Simulation summary

Compound & Space group & Case & Functional & Remark & Result & lab value \\
\hline
trigonal indium aluminum phosphide (In5AlP6) & P3m1, no. 156 & - & GFN1-xTB (tight binding) & - & stiffness matrix element C44 23.61 GPa & - \\
rhombohedral Mg-Al compound MgAl4 & R-3m, no. 166 & - & PET-OMat-S (machine-learned potential) & without LO-TO splitting & highest phonon wavenumber at q = 0 (without LO–TO splitting) 311 cm^-1 & - \\
CoGe2 & Cmce & at 2 GPa & DFT-PBEsol & - & calculated bandgap 0.00 eV & CoGe2 (phase not stated) at ambient pressure: band gap 0 eV (metallic, no gap) \\
NiFe2 & I4/mmm & - & AM05 & - & magnetization M 1.82 μ_B/atom & - \\
monoclinic ordered Mg0.5Zn0.5Cl2 & C2/m, no. 12 & (100) biaxial strain, ε = +1.6% & PBE+D3(BJ) & - & d_max from Cl to its first coordination shell 2.520 angstrom; strain component in the direction normal to (100) -1.048 % & - \\
monoclinic sodium ferrite & C2/m, no. 12 & (100) biaxial strain, ε = -1% & DFT-PBE & - & d_max from Na to its first coordination shell 2.376 angstrom; strain component in the direction normal to (100) 0.690 % & - \\
CaSrTa2O6 & P4/mmm & - & DFT-r2SCAN & - & average volume per atom 12.9 A^3/atom & - \\
orthorhombic In4AlN4As & Imm2, no. 44 & - & PET-OMat-S (machine-learned potential) & - & VRH shear modulus G 35.09 GPa; Young's modulus (Voigt–Reuss–Hill average) 94.72 GPa; VRH Poisson's ratio 0.349; Vickers hardness (empirical model) 5.299 GPa; polycrystalline longitudinal sound velocity 5.002 km s⁻¹; S-wave velocity of the polycrystalline material 2.406 km s⁻¹ & - \\
monoclinic AsB3O6 & C2, no. 5 & ε_[001] = +2%, uniaxial & DFT-r2SCAN & - & electron effective mass m* 1.31 m_e & - \\
CdZnGa4O8 & F-43m & -1.2% uniaxial strain along [110] & MACE-MPA-0+D3(BJ) (machine-learned potential) & - & average volume per atom 11.1 A^3/atom & - \\
trigonal indium gallium aluminum antimonide (InGaAl4Sb6) & P3m1, no. 156 & - & r2SCAN+D3(BJ) & - & calculated smallest direct gap 0.493 eV & - \\
monoclinic ordered Zn0.5Cd0.5Sc2Se4 & C2, no. 5 & with the lattice vectors of ZnCdIn4Se8 & DFT-PBEsol & doubtful & directional harmonic mean hole mass ⟨1/m_h*⟩⁻¹ 2.683 m_e & - \\
orthorhombic barium lead titanium oxide (Ba2PbTiO6) & Pmm2, no. 25 & ε_[100] = -1.2%, uniaxial & DFT-r2SCAN & - & strain energy 1.563 meV/atom; σ_uniaxial (tensile > 0) -2.692 GPa & - \\
NaCl-type tin antimonide & - & - & DFT-PBE & - & stiffness matrix element C44 13.40 GPa & - \\
trigonal magnesium cadmium sulfide (MgCd5S6) & P31m, no. 157 & ε_[0001] = +2%, uniaxial & DFT-r2SCAN & - & mean transverse strain ε_trans -0.640 % & - \\
orthorhombic Ag-Cu-Ni-Sn compound AgCu3Ni2Sn2 & Amm2, no. 38 & (010) biaxial strain, ε = -3% & DFT-r2SCAN & - & mean density of states in a window of roughly ±0.2 eV centred on E_F 0.425 states/eV per atom & - \\
trigonal ordered In0.25Ga0.75S & P3m1, no. 156 & with the lattice vectors of InGa3Se4 & HSE06@PBE & - & calculated smallest direct gap 1.501 eV & - \\
CO2 & P6222 & at 12 GPa & mBJ & - & calculated smallest direct gap 8.537 eV & - \\
FeB-type hafnium monosilicide & - & (001) biaxial strain, ε = +1.5% & DFT-PBEsol & - & average volume per atom 17.1 A^3/atom & unstrained HfSi (Pnma): volume 16.97 Å³/atom (diffraction) \\
monoclinic ordered Sn1.5GeSi0.5N4 & C2/m, no. 12 & ε_[001] = -1%, uniaxial & DFT-PBEsol & - & average volume per atom 11.2 A^3/atom & - \\
C15 ScAl2 & Fd-3m & at 5 GPa & DFT-PBEsol & - & mean density of states in a window of roughly ±0.2 eV centred on E_F 0.604 states/eV per atom & - \\
trigonal lanthanum titanium oxide (La3TiO6) & P3m1, no. 156 & - & DFT-PBE & - & ΔH_f -3.13 eV per atom & - \\
trigonal Al3As2Sb & P3m1, no. 156 & - & DFT-PBEsol & - & directional harmonic mean hole mass ⟨1/m_h*⟩⁻¹ 0.270 m_e; VRH shear modulus G 33.59 GPa; Young's modulus (Voigt–Reuss–Hill average) 85.82 GPa; stiffness matrix element C11 113.1 GPa; stiffness matrix element C12 43.78 GPa & - \\
monoclinic ordered Ge0.5Sn0.5O2 & C2, no. 5 & - & DFT-PBEsol & - & calculated bandgap 2.48 eV & - \\
Mg3CuCl8 & - & sheet, +0.8% biaxial strain in its plane & DFT-PBE & - & mean density of states in a window of roughly ±0.2 eV centred on E_F 0.373 states/eV per atom; near-E_F spin polarization -98.46 %; maximum spin magnetic moment on a single atom 0.527 Bohr magnetons; strain energy 0.475 meV/atom; mean normal membrane stress (tension positive) 0.374 N/m & - \\
cubic cesium lithium gallium chloride (Cs2LiGaCl6) & Fm-3m, no. 225 & - & AM05 & doubtful & directional harmonic mean hole mass ⟨1/m_h*⟩⁻¹ 1.359 m_e & - \\
hexagonal La-Zn-Ga compound LaZnGa & P-6m2, no. 187 & - & DFT-PBE & doubtful: it includes the strain energy of another functional's geometry & ΔH_f -0.51 eV per atom & - \\
orthorhombic CuMnSeTe & Fmm2, no. 42 & - & DFT-PBE & not the ground state; doubtful: it includes the strain energy of another functional's geometry & ΔH_f -0.14 eV per atom & - \\
ordered W0.5Mo0.5Te2 & - & sheet & DFT-PBE & - & average nearest-neighbor distance 2.737 angstrom; height difference Δz between the highest and lowest atoms 3.625 angstrom; lattice parameter a 3.556 angstrom; cell parameter along the b axis 6.161 angstrom; average distance from the Te site to its 3 nearest neighbors 2.738 angstrom & - \\
monoclinic rubidium silver gold sulfide (RbAgAu6S4) & Cm, no. 8 & - & DFT-PBE & - & d_max from Ag to its first coordination shell 2.861 angstrom & - \\
orthorhombic ordered Sn0.25Ge0.25Si0.5O2 & Amm2, no. 38 & - & DFT-PBE & - & ΔH_f -1.97 eV per atom & - \\
orthorhombic TiSO5 & Pnma, no. 62 & - & DFT-PBEsol & doubtful & directional harmonic mean hole mass ⟨1/m_h*⟩⁻¹ 1.541 m_e & - \\